First-principles data

rock-salt CeN
functional: GGA-PBE
density of electronic states g(E) within roughly 0.2 eV on either side of the Fermi level: 1.201 states/eV per atom
average Fermi velocity: 2.361 10⁵ m/s

α-Ta2C (space group P-3m1), -2% biaxial strain in the (0001) plane
functional: PW91
density of electronic states g(E) within roughly 0.2 eV on either side of the Fermi level: 0.225 states/eV per atom
strain energy: 20.07 meV/atom
mean in-plane stress σ∥ (positive = tensile): -11.93 GPa

HfZr₂Nb₂N₅ (space group No. 107), at 20 GPa
functional: BLYP
density of electronic states g(E) within roughly 0.2 eV on either side of the Fermi level: 0.353 states/eV per atom

TaNbN₂ (space group No. 187)
functional: RPBE
density of electronic states g(E) within roughly 0.2 eV on either side of the Fermi level: 0.070 states/eV per atom

V₃Sb (space group No. 223), on the lattice of Ta3Sb
functional: GGA-PBEsol
remark: doubtful
density of electronic states g(E) within roughly 0.2 eV on either side of the Fermi level: 0.889 states/eV per atom

Ag₂CuSn (space group No. 25), +2% uniaxial strain along [010]
functional: PW91
density of electronic states g(E) within roughly 0.2 eV on either side of the Fermi level: 0.260 states/eV per atom

Ir
functional: GGA-PBEsol
density of electronic states g(E) within roughly 0.2 eV on either side of the Fermi level: 0.916 states/eV per atom
average Fermi velocity: 7.904 10⁵ m/s
Hill shear modulus: 244.6 GPa
Hill-averaged Young's modulus: 605.9 GPa
C11: 646.0 GPa
C12: 256.8 GPa
observed: shear modulus 209 GPa (fcc), Young's modulus 528 GPa, C11 609 GPa, C12 242 GPa (fcc, 298 K)

Pt₇Au (space group No. 225)
functional: r2SCAN+SOC
density of electronic states g(E) within roughly 0.2 eV on either side of the Fermi level: 1.288 states/eV per atom

FeNiP (space group P-62m)
functional: GGA-PBE
density of electronic states g(E) within roughly 0.2 eV on either side of the Fermi level: 0.635 states/eV per atom
spin polarization around the Fermi energy: -62.11 %
largest local spin magnetic moment μ_spin: 1.425 μ_B

Hf₂NbNiSi₄ (space group No. 6)
functional: GGA-PBEsol
density of electronic states g(E) within roughly 0.2 eV on either side of the Fermi level: 0.441 states/eV per atom

CsCl-type LuAg
functional: PBE+D3(BJ)
density of electronic states g(E) within roughly 0.2 eV on either side of the Fermi level: 0.541 states/eV per atom
average Fermi velocity: 6.289 10⁵ m/s

AlCo (space group No. 221), on the lattice of HfCo
functional: GGA-PBEsol
density of electronic states g(E) within roughly 0.2 eV on either side of the Fermi level: 0.695 states/eV per atom
average Fermi velocity: 2.646 10⁵ m/s
spin polarization around the Fermi energy: 34.80 %
largest local spin magnetic moment μ_spin: 0.174 μ_B